Relaxed structures from a DFT study of Li on W's site in WS2 (P63/mmc)

They can include metastable forms and reference structures, such as a clean host or a free molecule. Learned potentials proposed many of the starting structures, and made any amorphous part.

A periodic cell (LiS76W37, charge -1, atomic moments summing to 1.7 μB), relaxed in r2SCAN+rVV10:
114
Lattice="-11.0967 -8.2372 0 -12.6819 5.4914 0 -6.341 0 -12.4942" pbc="T T T"
S -15.771 -7.364 -10.931
S -23.744 -4.582 -10.938
S -20.562 -4.597 -10.91
S -14.307 -4.599 -10.912
S -17.437 -4.474 -10.925
S -25.315 -1.853 -10.938
S -9.557 -1.858 -10.937
S -22.17 -1.835 -10.935
S -19.026 -1.768 -10.937
S -15.853 -1.775 -10.938
S -12.707 -1.85 -10.938
S -23.797 0.901 -10.934
S -20.614 0.942 -10.935
S -14.266 0.92 -10.939
S -11.138 0.893 -10.937
S -8.004 0.87 -10.923
S -17.446 0.954 -10.939
S -15.809 3.642 -10.937
S -19.025 3.709 -10.912
W -14.223 -6.464 -9.374
Li -17.44 -6.398 -9.361
W -25.324 -3.677 -9.373
W -22.161 -3.669 -9.372
W -12.704 -3.677 -9.373
W -18.988 -3.585 -9.372
W -15.879 -3.587 -9.372
W -23.755 -0.925 -9.373
W -20.609 -0.884 -9.373
W -17.439 -0.866 -9.372
W -14.265 -0.899 -9.372
W -11.132 -0.936 -9.372
W -7.999 -0.924 -9.372
W -22.217 1.819 -9.373
W -15.843 1.829 -9.373
W -12.69 1.83 -9.372
W -9.55 1.771 -9.371
W -19.028 1.864 -9.373
W -17.368 4.574 -9.373
S -15.77 -7.365 -7.815
S -20.562 -4.596 -7.834
S -14.306 -4.6 -7.834
S -11.115 -4.591 -7.811
S -17.437 -4.472 -7.818
S -25.314 -1.853 -7.808
S -12.706 -1.85 -7.807
S -9.557 -1.859 -7.807
S -22.17 -1.835 -7.81
S -19.026 -1.768 -7.807
S -15.853 -1.775 -7.806
S -20.614 0.942 -7.81
S -14.266 0.92 -7.807
S -11.139 0.892 -7.807
S -8.006 0.869 -7.817
S -17.445 0.954 -7.807
S -15.809 3.642 -7.809
S -19.024 3.709 -7.833
S -12.647 3.655 -7.807
S -17.437 -6.406 -4.69
S -14.266 -6.407 -4.687
S -11.096 -6.406 -4.682
S -22.192 -3.66 -4.684
S -19.022 -3.66 -4.687
S -15.851 -3.661 -4.687
S -12.682 -3.662 -4.684
S -9.512 -3.661 -4.684
S -20.608 -0.915 -4.684
S -17.437 -0.916 -4.685
S -14.266 -0.915 -4.684
S -11.096 -0.915 -4.685
S -7.926 -0.915 -4.688
S -4.755 -0.915 -4.687
S -19.023 1.832 -4.685
S -15.852 1.832 -4.685
S -12.681 1.832 -4.684
S -9.511 1.831 -4.687
S -14.267 4.578 -4.684
W -12.682 -7.321 -3.121
W -20.608 -4.575 -3.124
W -17.437 -4.576 -3.127
W -14.267 -4.577 -3.124
W -11.097 -4.576 -3.121
W -7.926 -4.576 -3.124
W -22.193 -1.83 -3.121
W -19.023 -1.83 -3.124
W -15.852 -1.831 -3.124
W -12.682 -1.831 -3.124
W -9.51 -1.83 -3.124
W -6.34 -1.829 -3.124
W -17.437 0.916 -3.125
W -14.267 0.916 -3.124
W -11.096 0.916 -3.124
W -7.925 0.916 -3.128
W -4.754 0.916 -3.127
W -15.852 3.662 -3.124
W -12.681 3.663 -3.124
S -14.267 -6.407 -1.561
S -11.096 -6.406 -1.558
S -22.192 -3.66 -1.561
S -19.022 -3.66 -1.564
S -15.851 -3.662 -1.563
S -12.681 -3.661 -1.56
S -9.51 -3.66 -1.561
S -6.341 -3.661 -1.564
S -20.607 -0.915 -1.561
S -17.437 -0.915 -1.564
S -14.267 -0.915 -1.563
S -11.096 -0.915 -1.563
S -7.925 -0.914 -1.565
S -4.755 -0.913 -1.564
S -15.852 1.831 -1.564
S -12.681 1.833 -1.563
S -9.509 1.831 -1.564
S -6.34 1.831 -1.566
S -14.267 4.577 -1.561

A periodic cell (LiS76W37, charge -2, atomic moments summing to 0.8 μB), relaxed in r2SCAN+rVV10:
114
Lattice="-11.0967 -8.2372 0 -12.6819 5.4914 0 -6.341 0 -12.4942" pbc="T T T"
S -15.752 -7.374 -10.93
S -23.748 -4.582 -10.936
S -20.586 -4.583 -10.924
S -14.319 -4.598 -10.905
S -17.437 -4.484 -10.913
S -25.312 -1.851 -10.938
S -9.567 -1.856 -10.939
S -22.174 -1.827 -10.932
S -19.031 -1.779 -10.93
S -15.861 -1.767 -10.941
S -12.714 -1.845 -10.936
S -23.806 0.907 -10.932
S -20.619 0.947 -10.933
S -14.267 0.921 -10.937
S -11.13 0.901 -10.93
S -7.995 0.873 -10.911
S -17.453 0.957 -10.935
S -15.807 3.64 -10.937
S -19.028 3.723 -10.905
W -14.213 -6.464 -9.371
Li -17.414 -6.402 -9.363
W -25.325 -3.676 -9.371
W -22.168 -3.663 -9.371
W -12.715 -3.67 -9.371
W -19.024 -3.612 -9.371
W -15.902 -3.576 -9.371
W -23.758 -0.92 -9.371
W -20.61 -0.878 -9.371
W -17.442 -0.865 -9.371
W -14.274 -0.896 -9.371
W -11.136 -0.936 -9.371
W -8.019 -0.911 -9.371
W -22.224 1.825 -9.371
W -15.844 1.831 -9.371
W -12.69 1.829 -9.371
W -9.544 1.814 -9.37
W -19.036 1.872 -9.371
W -17.36 4.567 -9.371
S -15.75 -7.375 -7.811
S -20.586 -4.582 -7.818
S -14.319 -4.599 -7.837
S -11.124 -4.584 -7.811
S -17.436 -4.484 -7.828
S -25.312 -1.851 -7.805
S -9.567 -1.856 -7.803
S -22.174 -1.826 -7.811
S -19.031 -1.779 -7.812
S -15.86 -1.767 -7.801
S -12.714 -1.845 -7.806
S -20.618 0.947 -7.81
S -14.267 0.922 -7.805
S -11.13 0.901 -7.811
S -7.996 0.873 -7.828
S -17.453 0.958 -7.807
S -15.806 3.64 -7.805
S -19.028 3.723 -7.837
S -12.651 3.655 -7.806
S -17.436 -6.406 -4.692
S -14.265 -6.407 -4.687
S -11.096 -6.406 -4.681
S -22.192 -3.659 -4.684
S -19.023 -3.66 -4.689
S -15.851 -3.661 -4.689
S -12.681 -3.662 -4.684
S -9.512 -3.662 -4.683
S -20.609 -0.915 -4.684
S -17.437 -0.916 -4.687
S -14.266 -0.915 -4.685
S -11.096 -0.915 -4.685
S -7.926 -0.915 -4.689
S -4.754 -0.915 -4.688
S -19.023 1.832 -4.685
S -15.851 1.831 -4.685
S -12.681 1.832 -4.684
S -9.511 1.831 -4.689
S -14.267 4.578 -4.684
W -12.682 -7.321 -3.12
W -20.608 -4.575 -3.124
W -17.437 -4.576 -3.128
W -14.267 -4.577 -3.123
W -11.097 -4.576 -3.119
W -7.926 -4.576 -3.123
W -22.192 -1.83 -3.119
W -19.023 -1.83 -3.124
W -15.852 -1.831 -3.125
W -12.681 -1.831 -3.123
W -9.51 -1.83 -3.124
W -6.34 -1.829 -3.124
W -17.437 0.916 -3.125
W -14.266 0.916 -3.123
W -11.096 0.916 -3.123
W -7.925 0.916 -3.128
W -4.754 0.916 -3.127
W -15.852 3.662 -3.123
W -12.681 3.663 -3.123
S -14.267 -6.407 -1.56
S -11.096 -6.406 -1.556
S -22.191 -3.66 -1.558
S -19.021 -3.661 -1.563
S -15.852 -3.662 -1.563
S -12.682 -3.661 -1.558
S -9.511 -3.66 -1.559
S -6.341 -3.661 -1.563
S -20.606 -0.915 -1.559
S -17.437 -0.915 -1.564
S -14.267 -0.915 -1.562
S -11.096 -0.915 -1.562
S -7.925 -0.913 -1.564
S -4.755 -0.913 -1.563
S -15.852 1.831 -1.563
S -12.681 1.833 -1.561
S -9.509 1.831 -1.564
S -6.34 1.831 -1.566
S -14.267 4.577 -1.558

A periodic cell (LiS76W37, atomic moments summing to 0.8 μB), relaxed in r2SCAN+rVV10:
114
Lattice="-11.0967 -8.2372 0 -12.6819 5.4914 0 -6.341 0 -12.4942" pbc="T T T"
S -15.773 -7.367 -10.935
S -23.745 -4.575 -10.935
S -20.57 -4.596 -10.908
S -14.292 -4.591 -10.919
S -17.442 -4.502 -10.925
S -9.566 -1.863 -10.939
S -25.322 -1.847 -10.933
S -22.171 -1.828 -10.935
S -19.025 -1.774 -10.935
S -15.857 -1.787 -10.934
S -12.708 -1.843 -10.938
S -23.795 0.903 -10.932
S -20.608 0.945 -10.934
S -14.269 0.92 -10.937
S -11.143 0.895 -10.936
S -8.021 0.86 -10.934
S -17.448 0.954 -10.939
S -15.805 3.639 -10.939
S -19.028 3.732 -10.9
Li -17.447 -6.424 -9.372
W -14.222 -6.434 -9.372
W -25.33 -3.675 -9.371
W -22.16 -3.659 -9.37
W -12.703 -3.669 -9.371
W -18.977 -3.595 -9.37
W -15.874 -3.61 -9.371
W -23.755 -0.923 -9.37
W -20.611 -0.883 -9.37
W -17.441 -0.867 -9.37
W -14.267 -0.9 -9.371
W -11.132 -0.934 -9.371
W -8.03 -0.912 -9.372
W -22.211 1.819 -9.37
W -15.848 1.828 -9.371
W -12.693 1.835 -9.371
W -9.566 1.784 -9.369
W -19.025 1.87 -9.371
W -17.341 4.596 -9.369
S -15.773 -7.369 -7.805
S -20.57 -4.596 -7.83
S -14.292 -4.591 -7.823
S -11.112 -4.588 -7.81
S -17.44 -4.504 -7.817
S -9.565 -1.862 -7.803
S -25.322 -1.847 -7.808
S -22.17 -1.828 -7.805
S -19.025 -1.773 -7.806
S -15.856 -1.787 -7.807
S -12.708 -1.843 -7.803
S -20.608 0.946 -7.807
S -14.268 0.919 -7.805
S -11.144 0.894 -7.805
S -8.022 0.863 -7.807
S -17.447 0.954 -7.802
S -15.804 3.638 -7.802
S -19.029 3.732 -7.842
S -12.648 3.662 -7.806
S -17.437 -6.406 -4.687
S -14.266 -6.406 -4.685
S -11.097 -6.406 -4.683
S -22.191 -3.66 -4.684
S -19.022 -3.661 -4.686
S -15.852 -3.661 -4.685
S -12.682 -3.661 -4.683
S -9.512 -3.661 -4.684
S -20.608 -0.915 -4.685
S -17.436 -0.915 -4.684
S -14.267 -0.915 -4.683
S -11.096 -0.914 -4.683
S -7.926 -0.915 -4.685
S -4.755 -0.915 -4.686
S -19.022 1.833 -4.685
S -15.851 1.831 -4.684
S -12.681 1.831 -4.683
S -9.511 1.831 -4.685
S -14.267 4.578 -4.683
W -12.682 -7.321 -3.121
W -20.607 -4.575 -3.123
W -17.436 -4.576 -3.125
W -14.266 -4.577 -3.123
W -11.097 -4.576 -3.122
W -7.926 -4.576 -3.125
W -22.193 -1.83 -3.122
W -19.023 -1.83 -3.124
W -15.852 -1.831 -3.123
W -12.682 -1.831 -3.123
W -9.511 -1.83 -3.123
W -6.34 -1.829 -3.123
W -17.437 0.916 -3.124
W -14.267 0.916 -3.123
W -11.096 0.917 -3.122
W -7.925 0.916 -3.125
W -4.755 0.916 -3.125
W -15.852 3.662 -3.123
W -12.681 3.663 -3.124
S -14.267 -6.407 -1.562
S -11.096 -6.406 -1.56
S -22.192 -3.66 -1.561
S -19.022 -3.66 -1.564
S -15.851 -3.662 -1.562
S -12.681 -3.661 -1.561
S -9.51 -3.661 -1.562
S -6.341 -3.661 -1.564
S -20.607 -0.914 -1.563
S -17.438 -0.915 -1.563
S -14.267 -0.915 -1.562
S -11.096 -0.915 -1.562
S -7.926 -0.914 -1.563
S -4.755 -0.914 -1.563
S -15.852 1.831 -1.563
S -12.681 1.834 -1.562
S -9.51 1.832 -1.563
S -6.34 1.831 -1.564
S -14.267 4.577 -1.561

A periodic cell (LiS36W17, charge +1), relaxed in HSE06:
54
Lattice="9.5115 0 0 4.7557 8.2372 0 0 0 12.4942" pbc="T T T"
S 7.945 6.425 1.535
S 1.662 0.861 1.556
S 4.781 0.907 1.569
S 7.906 0.886 1.572
S 3.13 3.638 1.595
S 6.362 3.647 1.597
S 9.488 3.758 1.566
S 4.764 6.418 1.58
S 11.084 6.417 1.558
W 3.18 1.761 3.11
W 6.332 1.786 3.145
Li 9.528 1.853 3.135
W 4.743 4.565 3.118
W 7.934 4.645 3.118
W 11.044 4.624 3.124
W 6.399 7.294 3.119
W 9.514 7.326 3.118
W 12.641 7.332 3.093
S 3.127 3.64 4.639
S 4.752 6.426 4.641
S 1.647 0.849 4.671
S 4.752 0.903 4.676
S 7.887 0.905 4.671
S 6.36 3.662 4.657
S 9.504 3.771 4.684
S 7.947 6.421 4.701
S 11.1 6.436 4.671
S 3.172 1.828 7.823
S 6.34 1.827 7.822
S 9.511 1.83 7.821
S 4.755 4.575 7.823
S 7.927 4.575 7.821
S 11.095 4.574 7.82
S 6.34 7.32 7.822
S 9.51 7.322 7.824
S 12.683 7.323 7.822
W 1.59 0.92 9.368
W 4.761 0.921 9.371
W 7.932 0.92 9.368
W 3.174 3.665 9.368
W 6.347 3.664 9.367
W 9.516 3.666 9.368
W 4.76 6.413 9.37
W 7.929 6.41 9.368
W 11.103 6.411 9.366
S 3.167 1.829 10.916
S 6.343 1.831 10.915
S 9.511 1.831 10.914
S 4.754 4.576 10.913
S 7.924 4.577 10.914
S 11.096 4.578 10.913
S 6.341 7.324 10.915
S 9.511 7.32 10.912
S 12.679 7.324 10.914

A periodic cell (LiS36W17, net moment 1 μB), relaxed in HSE06:
54
Lattice="9.5115 0 0 4.7557 8.2372 0 0 0 12.4942" pbc="T T T"
S 7.946 6.409 1.542
S 1.645 0.86 1.557
S 4.752 0.907 1.568
S 7.863 0.874 1.552
S 6.357 3.649 1.583
S 3.163 3.658 1.578
S 9.499 3.718 1.563
S 4.758 6.449 1.587
S 11.081 6.403 1.553
W 3.174 1.805 3.11
W 6.318 1.792 3.115
Li 9.508 1.813 3.108
W 4.755 4.585 3.109
W 7.966 4.608 3.11
W 11.062 4.593 3.11
W 6.416 7.335 3.109
W 9.511 7.313 3.11
W 12.614 7.333 3.104
S 3.162 3.659 4.641
S 6.357 3.652 4.639
S 4.756 6.451 4.628
S 1.644 0.858 4.663
S 4.749 0.905 4.654
S 7.861 0.876 4.667
S 9.502 3.717 4.655
S 7.946 6.407 4.677
S 11.085 6.406 4.663
S 3.172 1.829 7.808
S 6.341 1.829 7.808
S 9.512 1.829 7.807
S 4.756 4.576 7.808
S 7.928 4.575 7.807
S 11.096 4.575 7.806
S 6.341 7.322 7.808
S 9.511 7.322 7.809
S 12.683 7.322 7.807
W 1.59 0.919 9.356
W 4.761 0.92 9.357
W 7.931 0.919 9.355
W 3.175 3.665 9.355
W 6.347 3.664 9.355
W 9.516 3.665 9.355
W 4.76 6.412 9.356
W 7.93 6.41 9.356
W 11.102 6.41 9.355
S 3.169 1.83 10.905
S 6.343 1.83 10.904
S 9.512 1.83 10.904
S 4.756 4.576 10.903
S 7.927 4.576 10.903
S 11.096 4.577 10.903
S 6.342 7.322 10.904
S 9.512 7.321 10.903
S 12.681 7.323 10.904

A periodic cell (LiS36W17, charge -1, net moment 2 μB), relaxed in HSE06:
54
Lattice="9.5115 0 0 4.7557 8.2372 0 0 0 12.4942" pbc="T T T"
S 1.65 0.866 1.572
S 4.763 0.909 1.569
S 7.885 0.889 1.575
S 3.145 3.649 1.593
S 6.362 3.651 1.592
S 9.502 3.75 1.575
S 4.756 6.427 1.591
S 7.943 6.42 1.553
S 11.09 6.421 1.564
W 3.182 1.78 3.118
W 6.325 1.792 3.12
Li 9.519 1.845 3.131
W 4.749 4.57 3.119
W 7.947 4.63 3.119
W 11.059 4.618 3.119
W 6.393 7.311 3.118
W 9.513 7.324 3.119
W 12.639 7.321 3.118
S 3.145 3.648 4.644
S 6.361 3.652 4.647
S 4.756 6.428 4.646
S 1.65 0.865 4.664
S 4.761 0.908 4.669
S 7.88 0.887 4.668
S 9.503 3.752 4.665
S 7.943 6.42 4.684
S 11.091 6.421 4.673
S 3.17 1.83 7.819
S 6.341 1.829 7.818
S 9.512 1.83 7.818
S 4.755 4.576 7.82
S 7.927 4.576 7.819
S 11.096 4.576 7.818
S 6.341 7.323 7.819
S 9.512 7.323 7.82
S 12.682 7.323 7.818
W 1.589 0.919 9.368
W 4.76 0.921 9.368
W 7.931 0.92 9.368
W 3.174 3.664 9.368
W 6.346 3.664 9.368
W 9.516 3.665 9.367
W 4.76 6.412 9.368
W 7.929 6.41 9.368
W 11.102 6.41 9.367
S 3.17 1.83 10.918
S 6.342 1.829 10.918
S 9.512 1.831 10.918
S 4.755 4.576 10.916
S 7.927 4.575 10.916
S 11.096 4.576 10.917
S 6.341 7.323 10.917
S 9.512 7.322 10.916
S 12.681 7.323 10.918

A periodic cell (LiS36W17, charge -2, net moment 1 μB), relaxed in HSE06:
54
Lattice="9.5115 0 0 4.7557 8.2372 0 0 0 12.4942" pbc="T T T"
S 1.67 0.851 1.568
S 4.772 0.914 1.574
S 7.891 0.892 1.586
S 3.137 3.65 1.593
S 6.339 3.668 1.58
S 9.504 3.734 1.584
S 4.755 6.443 1.598
S 7.951 6.404 1.552
S 11.085 6.423 1.556
W 3.191 1.786 3.119
W 6.325 1.831 3.12
Li 9.551 1.837 3.129
W 4.739 4.579 3.119
W 7.917 4.608 3.12
W 11.047 4.627 3.119
W 6.413 7.293 3.119
W 9.514 7.315 3.119
W 12.624 7.326 3.12
S 3.137 3.649 4.645
S 4.755 6.442 4.641
S 1.673 0.849 4.672
S 4.772 0.913 4.665
S 7.889 0.889 4.657
S 6.338 3.667 4.659
S 9.504 3.734 4.657
S 7.951 6.404 4.686
S 11.086 6.421 4.682
S 3.17 1.83 7.816
S 6.341 1.83 7.816
S 9.511 1.831 7.815
S 4.754 4.577 7.818
S 7.926 4.576 7.816
S 11.095 4.576 7.815
S 6.34 7.323 7.817
S 9.511 7.323 7.818
S 12.681 7.324 7.815
W 1.589 0.919 9.367
W 4.759 0.921 9.368
W 7.93 0.92 9.367
W 3.172 3.664 9.367
W 6.345 3.664 9.367
W 9.515 3.665 9.367
W 4.759 6.412 9.367
W 7.929 6.41 9.367
W 11.102 6.41 9.367
S 3.169 1.829 10.92
S 6.342 1.829 10.92
S 9.511 1.83 10.919
S 4.754 4.576 10.917
S 7.926 4.575 10.918
S 11.095 4.576 10.919
S 6.34 7.323 10.919
S 9.512 7.322 10.917
S 12.681 7.324 10.919

A periodic cell (LiS36W17, charge -3), relaxed in HSE06:
54
Lattice="9.5115 0 0 4.7557 8.2372 0 0 0 12.4942" pbc="T T T"
S 1.641 0.868 1.578
S 4.75 0.916 1.561
S 7.873 0.886 1.586
S 3.162 3.66 1.579
S 6.362 3.659 1.586
S 9.502 3.739 1.58
S 4.761 6.431 1.589
S 7.949 6.418 1.551
S 11.088 6.408 1.557
W 3.184 1.811 3.115
W 6.306 1.807 3.117
Li 9.518 1.848 3.134
W 4.757 4.578 3.119
W 7.942 4.635 3.117
W 11.084 4.604 3.117
W 6.401 7.302 3.116
W 9.507 7.317 3.116
W 12.637 7.3 3.119
S 6.364 3.656 4.648
S 4.763 6.432 4.647
S 1.644 0.867 4.653
S 4.749 0.913 4.671
S 7.869 0.877 4.654
S 3.16 3.657 4.654
S 9.502 3.737 4.655
S 7.948 6.42 4.681
S 11.088 6.405 4.676
S 3.169 1.831 7.813
S 6.343 1.827 7.813
S 9.512 1.831 7.816
S 4.756 4.577 7.819
S 7.929 4.576 7.814
S 11.094 4.575 7.813
S 6.342 7.323 7.815
S 9.513 7.324 7.817
S 12.68 7.325 7.813
W 1.591 0.917 9.369
W 4.758 0.924 9.369
W 7.929 0.917 9.369
W 3.171 3.662 9.37
W 6.348 3.662 9.369
W 9.515 3.667 9.37
W 4.759 6.414 9.37
W 7.928 6.409 9.37
W 11.104 6.406 9.37
S 3.168 1.828 10.927
S 6.343 1.826 10.926
S 9.512 1.831 10.923
S 4.757 4.576 10.92
S 7.927 4.576 10.924
S 11.096 4.575 10.926
S 6.343 7.325 10.926
S 9.514 7.322 10.923
S 12.68 7.326 10.927

A periodic cell (LiS36W17, charge -4, net moment 1 μB), relaxed in HSE06 with forces of up to 0.12 eV/Å left:
54
Lattice="9.5115 0 0 4.7557 8.2372 0 0 0 12.4942" pbc="T T T"
S 1.64 0.876 1.593
S 4.751 0.916 1.564
S 7.867 0.882 1.588
S 3.166 3.662 1.582
S 6.358 3.659 1.587
S 9.504 3.729 1.586
S 4.761 6.439 1.595
S 7.946 6.415 1.563
S 11.086 6.404 1.565
W 3.192 1.817 3.122
W 6.301 1.81 3.12
Li 9.528 1.845 3.126
W 4.758 4.582 3.12
W 7.934 4.621 3.119
W 11.09 4.599 3.119
W 6.401 7.308 3.122
W 9.507 7.318 3.121
W 12.629 7.304 3.12
S 4.76 6.438 4.647
S 1.646 0.872 4.657
S 4.753 0.914 4.678
S 7.87 0.881 4.652
S 3.167 3.662 4.659
S 6.36 3.66 4.652
S 9.504 3.725 4.651
S 7.947 6.411 4.678
S 11.088 6.402 4.676
S 3.169 1.83 7.822
S 6.343 1.825 7.816
S 9.506 1.824 7.805
S 4.757 4.578 7.82
S 7.929 4.577 7.826
S 11.093 4.577 7.822
S 6.34 7.327 7.82
S 9.513 7.326 7.822
S 12.683 7.325 7.815
W 1.575 0.925 9.366
W 4.766 0.921 9.369
W 7.933 0.914 9.367
W 6.349 3.649 9.365
W 9.518 3.64 9.367
W 3.169 3.663 9.367
W 4.756 6.426 9.367
W 7.931 6.422 9.367
W 11.107 6.422 9.365
S 3.167 1.831 10.914
S 6.346 1.824 10.919
S 9.507 1.823 10.928
S 4.758 4.578 10.911
S 7.928 4.575 10.906
S 11.093 4.578 10.909
S 6.34 7.327 10.912
S 9.514 7.324 10.912
S 12.684 7.323 10.918

A periodic cell (LiS36W17, charge -3, net moment 2 μB), relaxed in HSE06:
54
Lattice="9.5115 0 0 4.7557 8.2372 0 0 0 12.4942" pbc="T T T"
S 4.779 0.904 1.545
S 11.092 6.436 1.548
S 1.655 0.874 1.568
S 7.906 0.907 1.587
S 3.125 3.638 1.603
S 6.339 3.665 1.583
S 9.511 3.735 1.568
S 4.756 6.423 1.594
S 7.941 6.409 1.56
W 3.219 1.758 3.121
W 6.309 1.82 3.118
Li 9.552 1.853 3.127
W 4.736 4.57 3.119
W 7.907 4.608 3.118
W 11.047 4.649 3.118
W 6.386 7.291 3.121
W 9.519 7.326 3.119
W 12.641 7.315 3.121
S 3.124 3.64 4.635
S 4.756 6.422 4.648
S 1.66 0.872 4.675
S 4.781 0.902 4.694
S 7.906 0.902 4.655
S 6.339 3.665 4.653
S 9.509 3.733 4.669
S 7.942 6.407 4.679
S 11.092 6.432 4.69
S 3.169 1.829 7.814
S 6.342 1.829 7.814
S 9.511 1.831 7.813
S 4.754 4.577 7.817
S 7.926 4.575 7.815
S 11.094 4.575 7.814
S 6.34 7.323 7.816
S 9.511 7.324 7.817
S 12.681 7.326 7.813
W 1.589 0.919 9.367
W 4.76 0.921 9.368
W 7.931 0.92 9.367
W 3.172 3.663 9.367
W 6.345 3.663 9.368
W 9.515 3.665 9.368
W 4.758 6.412 9.367
W 7.927 6.409 9.368
W 11.102 6.41 9.367
S 3.168 1.829 10.921
S 6.344 1.828 10.922
S 9.512 1.83 10.921
S 4.755 4.575 10.918
S 7.926 4.574 10.919
S 11.096 4.576 10.92
S 6.34 7.323 10.92
S 9.512 7.321 10.918
S 12.681 7.325 10.921

A periodic cell (LiS36W17, charge -1), relaxed in HSE06 with forces of up to 0.19 eV/Å left:
54
Lattice="9.5115 0 0 4.7557 8.2372 0 0 0 12.4942" pbc="T T T"
S 7.955 6.383 1.549
S 11.079 6.398 1.55
S 1.66 0.842 1.554
S 4.755 0.916 1.592
S 7.859 0.872 1.554
S 3.167 3.674 1.571
S 6.325 3.674 1.567
S 9.502 3.682 1.571
S 4.761 6.485 1.605
W 3.165 1.841 3.11
W 6.327 1.847 3.112
Li 9.525 1.779 3.106
W 4.744 4.608 3.111
W 7.943 4.564 3.108
W 11.056 4.579 3.109
W 6.452 7.338 3.115
W 9.515 7.291 3.112
W 12.59 7.349 3.112
S 4.755 0.916 4.631
S 3.166 3.674 4.649
S 9.504 3.669 4.637
S 4.761 6.482 4.622
S 1.665 0.839 4.674
S 7.863 0.874 4.668
S 6.327 3.674 4.654
S 7.958 6.377 4.673
S 11.079 6.394 4.673
S 3.171 1.83 7.805
S 6.342 1.83 7.804
S 9.513 1.83 7.804
S 4.755 4.578 7.806
S 7.929 4.575 7.804
S 11.095 4.575 7.803
S 6.342 7.323 7.805
S 9.511 7.322 7.806
S 12.681 7.324 7.802
W 1.59 0.919 9.355
W 4.76 0.921 9.355
W 7.93 0.92 9.354
W 3.174 3.665 9.354
W 6.346 3.665 9.354
W 9.516 3.665 9.354
W 4.759 6.414 9.355
W 7.929 6.41 9.354
W 11.103 6.41 9.354
S 3.17 1.831 10.906
S 6.342 1.83 10.905
S 9.512 1.83 10.905
S 4.755 4.578 10.902
S 7.928 4.575 10.904
S 11.096 4.577 10.904
S 6.342 7.324 10.905
S 9.512 7.322 10.902
S 12.68 7.325 10.905

A periodic cell (LiS36W17, charge -2, net moment 3 μB), relaxed in HSE06 with forces of up to 0.13 eV/Å left:
54
Lattice="9.5115 0 0 4.7557 8.2372 0 0 0 12.4942" pbc="T T T"
S 1.636 0.878 1.561
S 4.765 0.907 1.558
S 7.896 0.898 1.567
S 3.147 3.65 1.591
S 6.354 3.658 1.589
S 9.504 3.729 1.56
S 4.758 6.422 1.59
S 7.938 6.417 1.561
S 11.091 6.423 1.559
W 3.193 1.788 3.119
W 6.315 1.802 3.12
Li 9.532 1.849 3.127
W 4.746 4.571 3.119
W 7.942 4.614 3.119
W 11.07 4.617 3.119
W 6.38 7.316 3.12
W 9.515 7.326 3.119
W 12.645 7.315 3.12
S 3.147 3.65 4.647
S 6.354 3.658 4.648
S 4.757 6.422 4.65
S 1.638 0.876 4.68
S 4.764 0.906 4.681
S 7.893 0.897 4.676
S 9.505 3.729 4.679
S 7.94 6.415 4.678
S 11.091 6.422 4.679
S 3.17 1.829 7.815
S 6.342 1.828 7.814
S 9.512 1.831 7.815
S 4.755 4.577 7.817
S 7.927 4.575 7.815
S 11.095 4.575 7.814
S 6.34 7.324 7.816
S 9.511 7.323 7.818
S 12.682 7.326 7.814
W 1.589 0.919 9.367
W 4.76 0.921 9.368
W 7.931 0.919 9.367
W 3.173 3.664 9.367
W 6.345 3.663 9.367
W 9.515 3.665 9.367
W 4.758 6.412 9.368
W 7.928 6.409 9.367
W 11.103 6.41 9.367
S 3.169 1.829 10.921
S 6.344 1.828 10.921
S 9.512 1.83 10.92
S 4.756 4.575 10.917
S 7.926 4.574 10.918
S 11.096 4.576 10.919
S 6.34 7.324 10.92
S 9.512 7.321 10.916
S 12.681 7.325 10.92

A periodic cell (LiS36W17, net moment 3 μB), relaxed in HSE06 with forces of up to 0.17 eV/Å left:
54
Lattice="9.5115 0 0 4.7557 8.2372 0 0 0 12.4942" pbc="T T T"
S 4.76 0.901 1.549
S 7.94 6.421 1.543
S 11.085 6.427 1.542
S 1.638 0.849 1.568
S 7.92 0.899 1.606
S 3.132 3.639 1.583
S 6.351 3.652 1.575
S 9.492 3.761 1.561
S 4.753 6.402 1.571
W 3.178 1.774 3.11
W 6.313 1.81 3.109
Li 9.575 1.886 3.109
W 4.74 4.557 3.109
W 7.935 4.629 3.11
W 11.05 4.623 3.108
W 6.378 7.287 3.109
W 9.514 7.325 3.109
W 12.652 7.286 3.109
S 7.92 0.897 4.614
S 3.131 3.639 4.636
S 6.351 3.652 4.644
S 4.754 6.401 4.647
S 1.64 0.849 4.652
S 4.762 0.9 4.67
S 9.491 3.76 4.657
S 7.94 6.421 4.676
S 11.085 6.425 4.676
S 3.17 1.828 7.807
S 6.341 1.827 7.807
S 9.511 1.829 7.807
S 4.754 4.574 7.808
S 7.925 4.574 7.808
S 11.095 4.574 7.807
S 6.34 7.32 7.808
S 9.511 7.321 7.809
S 12.681 7.321 7.807
W 1.589 0.918 9.356
W 4.759 0.918 9.356
W 7.931 0.919 9.356
W 3.173 3.663 9.356
W 6.345 3.663 9.356
W 9.515 3.664 9.355
W 4.759 6.409 9.356
W 7.929 6.409 9.356
W 11.101 6.409 9.355
S 3.169 1.828 10.905
S 6.341 1.828 10.905
S 9.511 1.829 10.905
S 4.754 4.574 10.904
S 7.925 4.575 10.903
S 11.095 4.575 10.904
S 6.34 7.32 10.904
S 9.511 7.32 10.903
S 12.681 7.321 10.904
